When NaLi<sub>5</sub>S<sub>3</sub> in Imm2, No. 44 is calculated with GGA-PBEsol (remark: doubtful), the average lattice thermal conductivity at 300 K is 2.670 W m-1 K-1 and the average κ<sub>L</sub> at 300 K (isotopically pure) is 2.681 W m-1 K-1.

We ran PET-OMat-S+D3(BJ) (machine-learned potential) on marcasite-type RuAs2 in Pnnm and found that its average lattice thermal conductivity at 300 K is 34.80 W m-1 K-1 and its average κ<sub>L</sub> at 300 K (isotopically pure) is 36.98 W m-1 K-1. In the lab, it shows a thermal conductivity of 16 W/(m K) (polycrystal, 295 K, laser flash).

We ran PET-MAD-S 1.6 (machine-learned potential) on cubic boron phosphide (at 4 GPa) and found that its average lattice thermal conductivity at 300 K is 507.7 W m-1 K-1 and its average κ<sub>L</sub> at 300 K (isotopically pure) is 562.5 W m-1 K-1. Experiment gives BP (cubic, F-43m) at ambient pressure a thermal conductivity of 500 W/(m K) (298 K).

When antifluorite Na2S in Fm-3m is calculated with GGA-PBEsol, the average lattice thermal conductivity at 300 K is 5.758 W m-1 K-1 and the average κ<sub>L</sub> at 300 K (isotopically pure) is 5.774 W m-1 K-1.

When ZnTe in F-43m is calculated with PET-MAD-S 1.6 (machine-learned potential), the average lattice thermal conductivity at 300 K is 28.69 W m-1 K-1 and the average κ<sub>L</sub> at 300 K (isotopically pure) is 30.20 W m-1 K-1. In experiments on ZnTe (F-43m), the thermal conductivity is 0.18 W/(cm K) (300 K, lattice part).

We ran PET-OMat-S (machine-learned potential) on fluorite-type strontium chloride (at 4.5 GPa) and found that its average lattice thermal conductivity at 300 K is 4.941 W m-1 K-1 and its average κ<sub>L</sub> at 300 K (isotopically pure) is 5.000 W m-1 K-1. Experimentally, SrCl2 (Fm-3m) at ambient pressure has a thermal conductivity of 2.11 W/(m K) (ceramic, 300 K, hot-pressed, impure, corrected for 3 vol% TiO2 opacifier).

We ran PET-OMat-S (machine-learned potential) on Ca<sub>2</sub>PI in R-3m, No. 166 (at 2 GPa) and found that its average lattice thermal conductivity at 300 K is 3.290 W m-1 K-1, its in-plane (⊥ c) lattice thermal conductivity at 300 K is 3.730 W m-1 K-1, its lattice thermal conductivity κ<sub>L</sub> along c at 300 K is 2.410 W m-1 K-1 and its average κ<sub>L</sub> at 300 K (isotopically pure) is 3.305 W m-1 K-1.

When cubic strontium fluoride in Fm-3m, No. 225 is calculated with PET-OMAD-S (machine-learned potential), the average lattice thermal conductivity at 300 K is 7.599 W m-1 K-1 and the average κ<sub>L</sub> at 300 K (isotopically pure) is 7.609 W m-1 K-1. Experiment gives it a thermal conductivity of 8.3 W/(m K) (cubic, single crystal, 300 K).

We ran PET-OMat-S+D3(BJ) (machine-learned potential) on germanium oxide in I4<sub>1</sub>/amd, No. 141 and found that its average lattice thermal conductivity at 300 K is 28.56 W m-1 K-1, its in-plane (⊥ c) lattice thermal conductivity at 300 K is 28.81 W m-1 K-1, its lattice thermal conductivity κ<sub>L</sub> along c at 300 K is 28.06 W m-1 K-1 and its average κ<sub>L</sub> at 300 K (isotopically pure) is 29.40 W m-1 K-1. As measured, GeO2 (P42/mnm) has a thermal conductivity of 52.9 W/(m K) (film, 1100 nm, along c, 300 K, time-domain thermoreflectance).

When sphalerite-type cadmium selenide is calculated with PET-MAD-S 1.6 (machine-learned potential), the average lattice thermal conductivity at 300 K is 9.677 W m-1 K-1 and the average κ<sub>L</sub> at 300 K (isotopically pure) is 10.00 W m-1 K-1. Experiment gives CdSe (hexagonal, P63mc) a thermal conductivity of 0.09 W/(cm K).

When ordered Sr<sub>0.5</sub>Ca<sub>0.5</sub>S in P4/mmm, No. 123 is calculated with PET-MAD-S 1.6 (machine-learned potential), the average lattice thermal conductivity at 300 K is 9.844 W m-1 K-1, the in-plane (⊥ c) lattice thermal conductivity at 300 K is 10.08 W m-1 K-1, the lattice thermal conductivity κ<sub>L</sub> along c at 300 K is 9.377 W m-1 K-1 and the average κ<sub>L</sub> at 300 K (isotopically pure) is 10.00 W m-1 K-1.

When cristobalite-type boron phosphate (at 4.5 GPa) is calculated with PET-OMat-S (machine-learned potential), the average lattice thermal conductivity at 300 K is 60.26 W m-1 K-1, the in-plane (⊥ c) lattice thermal conductivity at 300 K is 62.03 W m-1 K-1, the lattice thermal conductivity κ<sub>L</sub> along c at 300 K is 56.70 W m-1 K-1 and the average κ<sub>L</sub> at 300 K (isotopically pure) is 60.60 W m-1 K-1.

When LuBi<sub>2</sub>O<sub>4</sub>Cl in P4/mmm, No. 123 is calculated with PET-OMat-S+D3(BJ) (machine-learned potential), the average lattice thermal conductivity at 300 K is 6.386 W m-1 K-1, the in-plane (⊥ c) lattice thermal conductivity at 300 K is 8.929 W m-1 K-1, the lattice thermal conductivity κ<sub>L</sub> along c at 300 K is 1.300 W m-1 K-1 and the average κ<sub>L</sub> at 300 K (isotopically pure) is 6.424 W m-1 K-1.

We ran GGA-PBEsol on magnesium cyanamide in R-3m, No. 166 (remark: doubtful) and found that its average lattice thermal conductivity at 300 K is 23.84 W m-1 K-1 and its lattice thermal conductivity κ<sub>L</sub> along c at 300 K is 27.12 W m-1 K-1.

When zincblende zinc(II) sulfide in F-43m, No. 216 is calculated with PET-OMat-S (machine-learned potential), the average lattice thermal conductivity at 300 K is 34.24 W m-1 K-1 and the average κ<sub>L</sub> at 300 K (isotopically pure) is 37.80 W m-1 K-1. Experimentally, it has a thermal conductivity of 27 W/(m K) (cubic, 300 K).

We ran PET-MAD-S 1.6 (machine-learned potential) on Zn2SeTe in P-4m2 (at 6 GPa) and found that its average lattice thermal conductivity at 300 K is 16.97 W m-1 K-1, its in-plane (⊥ c) lattice thermal conductivity at 300 K is 17.37 W m-1 K-1, its lattice thermal conductivity κ<sub>L</sub> along c at 300 K is 16.18 W m-1 K-1 and its average κ<sub>L</sub> at 300 K (isotopically pure) is 17.96 W m-1 K-1.

We ran PET-OMAD-S (machine-learned potential) on CaCd<sub>2</sub>As<sub>2</sub> in P-3m1, No. 164 and found that its average lattice thermal conductivity at 300 K is 2.297 W m-1 K-1, its in-plane (⊥ c) lattice thermal conductivity at 300 K is 2.443 W m-1 K-1, its lattice thermal conductivity κ<sub>L</sub> along c at 300 K is 2.005 W m-1 K-1 and its average κ<sub>L</sub> at 300 K (isotopically pure) is 2.309 W m-1 K-1.

When ordered Ga<sub>0.25</sub>Sc<sub>0.75</sub>N in R-3m, No. 166 is calculated with PET-MAD-S 1.6 (machine-learned potential), the average lattice thermal conductivity at 300 K is 8.378 W m-1 K-1, the in-plane (⊥ c) lattice thermal conductivity at 300 K is 10.51 W m-1 K-1, the lattice thermal conductivity κ<sub>L</sub> along c at 300 K is 4.117 W m-1 K-1 and the average κ<sub>L</sub> at 300 K (isotopically pure) is 8.401 W m-1 K-1.

When BAlP<sub>2</sub> in R3m, No. 160 is calculated with PET-MAD-S 1.6 (machine-learned potential), the average lattice thermal conductivity at 300 K is 78.80 W m-1 K-1, the in-plane (⊥ c) lattice thermal conductivity at 300 K is 75.74 W m-1 K-1, the lattice thermal conductivity κ<sub>L</sub> along c at 300 K is 84.92 W m-1 K-1 and the average κ<sub>L</sub> at 300 K (isotopically pure) is 80.05 W m-1 K-1.

When B3 aluminum antimonide is calculated with PET-OMat-S+D3(BJ) (machine-learned potential), the average lattice thermal conductivity at 300 K is 42.28 W m-1 K-1 and the average κ<sub>L</sub> at 300 K (isotopically pure) is 43.06 W m-1 K-1. In the lab, it shows a thermal conductivity of 60 W/(m K) (sphalerite, 300 K).

When ordered GaP<sub>0.75</sub>As<sub>0.25</sub> in P-4m2, No. 115 is calculated with PET-MAD-S 1.6 (machine-learned potential), the average lattice thermal conductivity at 300 K is 40.11 W m-1 K-1, the in-plane (⊥ c) lattice thermal conductivity at 300 K is 43.42 W m-1 K-1, the lattice thermal conductivity κ<sub>L</sub> along c at 300 K is 33.49 W m-1 K-1 and the average κ<sub>L</sub> at 300 K (isotopically pure) is 41.54 W m-1 K-1.

When cubic gallium(III) nitride is calculated with GGA-PBEsol, the average lattice thermal conductivity at 300 K is 206.0 W m-1 K-1 and the average κ<sub>L</sub> at 300 K (isotopically pure) is 287.3 W m-1 K-1. Experiment gives GaN (P63mc) a thermal conductivity of 2 W/(cm K), or 200 W/(m K) (300 K).

When rocksalt barium selenide (-0.5% uniaxial strain along [110]) is calculated with PET-MAD-S 1.6 (machine-learned potential), the average lattice thermal conductivity at 300 K is 9.136 W m-1 K-1 and the average κ<sub>L</sub> at 300 K (isotopically pure) is 9.393 W m-1 K-1.

We ran PET-MAD-S 1.6+D3(BJ) (machine-learned potential) on MgZnSe2 in P3m1 (+1% biaxial strain in the (0001) plane) and found that its average lattice thermal conductivity at 300 K is 14.68 W m-1 K-1, its in-plane (⊥ c) lattice thermal conductivity at 300 K is 15.41 W m-1 K-1, its lattice thermal conductivity κ<sub>L</sub> along c at 300 K is 13.23 W m-1 K-1 and its average κ<sub>L</sub> at 300 K (isotopically pure) is 15.77 W m-1 K-1.

When Ga<sub>2</sub>AlP<sub>3</sub> in Imm2, No. 44 is calculated with PET-MAD-S 1.6+D3(BJ) (machine-learned potential), the average lattice thermal conductivity at 300 K is 48.77 W m-1 K-1 and the average κ<sub>L</sub> at 300 K (isotopically pure) is 49.92 W m-1 K-1.

When cubic boron arsenide in F-43m, No. 216 (at 6 GPa) is calculated with PET-OMat-S (machine-learned potential), the average lattice thermal conductivity at 300 K is 1099 W m-1 K-1 and the average κ<sub>L</sub> at 300 K (isotopically pure) is 1239 W m-1 K-1. In experiments on BAs (F-43m) at ambient pressure, the thermal conductivity is 1000 W/(m K).

We ran PET-OMat-S (machine-learned potential) on Al<sub>2</sub>BP<sub>3</sub> in I-4m2, No. 119 and found that its average lattice thermal conductivity at 300 K is 45.53 W m-1 K-1, its in-plane (⊥ c) lattice thermal conductivity at 300 K is 49.55 W m-1 K-1 and its average κ<sub>L</sub> at 300 K (isotopically pure) is 45.89 W m-1 K-1.

When wurtzite MgTe in P63mc is calculated with PET-OMat-S (machine-learned potential), the average lattice thermal conductivity at 300 K is 11.77 W m-1 K-1, the in-plane (⊥ c) lattice thermal conductivity at 300 K is 11.17 W m-1 K-1, the lattice thermal conductivity κ<sub>L</sub> along c at 300 K is 12.97 W m-1 K-1 and the average κ<sub>L</sub> at 300 K (isotopically pure) is 12.22 W m-1 K-1.

We ran PET-OMAD-S (machine-learned potential) on LiBaAs in P-6m2, No. 187 (at 0.5 GPa) and found that its average lattice thermal conductivity at 300 K is 2.808 W m-1 K-1, its in-plane (⊥ c) lattice thermal conductivity at 300 K is 2.704 W m-1 K-1, its lattice thermal conductivity κ<sub>L</sub> along c at 300 K is 3.016 W m-1 K-1 and its average κ<sub>L</sub> at 300 K (isotopically pure) is 2.823 W m-1 K-1.

We ran PET-OMAD-S (machine-learned potential) on half-Heusler ScPtSb and found that its average lattice thermal conductivity at 300 K is 12.47 W m-1 K-1 and its average κ<sub>L</sub> at 300 K (isotopically pure) is 12.54 W m-1 K-1.

When ordered Ga<sub>0.5</sub>Al<sub>0.5</sub>P in P3m1, No. 156 is calculated with PET-OMat-S (machine-learned potential), the average lattice thermal conductivity at 300 K is 47.48 W m-1 K-1, the in-plane (⊥ c) lattice thermal conductivity at 300 K is 51.24 W m-1 K-1, the lattice thermal conductivity κ<sub>L</sub> along c at 300 K is 39.96 W m-1 K-1 and the average κ<sub>L</sub> at 300 K (isotopically pure) is 48.47 W m-1 K-1.

When α-boron (-2.4% biaxial strain in the (10-10) plane) is calculated with PET-OMAD-S (machine-learned potential), the average lattice thermal conductivity at 300 K is 124.2 W m-1 K-1, the in-plane (⊥ c) lattice thermal conductivity at 300 K is 104.4 W m-1 K-1, the lattice thermal conductivity κ<sub>L</sub> along c at 300 K is 163.8 W m-1 K-1 and the average κ<sub>L</sub> at 300 K (isotopically pure) is 148.3 W m-1 K-1. In experiments on unstrained B (phase not stated), the thermal conductivity is 27.1 W/(m K) (298 K). In experiments on unstrained B (β, R-3m), the thermal conductivity is 0.27 W/(cm K) (single crystal, 290 K, averaged over crystal directions). In experiments on unstrained B (β-rhombohedral, R-3m), the thermal conductivity is 27.4 W/(m K) (298 K).